SrPdCd (P-6m2) by DFT (PBEsol) -> mean atomic volume 25.5 A^3/atom
TiIrCoAl (F-43m), at 4 GPa by WC -> mean atomic volume 13.0 A^3/atom
AuGeAs2 (C2/m), +0.75% isotropic strain within the (010) plane by r2SCAN meta-GGA -> mean atomic volume 20.4 A^3/atom
LuRhF6 (R-3) by SevenNet-0 (machine-learned potential) -> mean atomic volume 15.2 A^3/atom
Cd3Hg2Zn3S8 (P3m1), -1% biaxial strain in the (0001) plane by HSE06 hybrid DFT -> mean atomic volume 23.2 A^3/atom
Ir2RhPt (I-4m2) by SevenNet-0 (machine-learned potential) -> mean atomic volume 14.7 A^3/atom
calcium disulfide (Cmcm) by TM -> mean atomic volume 24.0 A^3/atom
Fr2K2OBr2 (I4/mmm) by rSCAN -> mean atomic volume 36.9 A^3/atom
niobium gallium carbide MAX phase, +0.75% isotropic strain within the (0001) plane by r2SCAN meta-GGA -> mean atomic volume 14.6 A^3/atom
ordered GaP0.6As0.4 (C2) by r2SCAN meta-GGA -> mean atomic volume 21.2 A^3/atom
tellurium (Pm-3m), at a pressure of 4.5 GPa by PET-OMAD-S (machine-learned potential) -> mean atomic volume 28.9 A^3/atom; vs expt.: Te (P3121) at ambient pressure: volume 34.00 Å³/atom (diffraction)
CaRu2GeAs (I4mm) by r2SCAN meta-GGA -> mean atomic volume 18.0 A^3/atom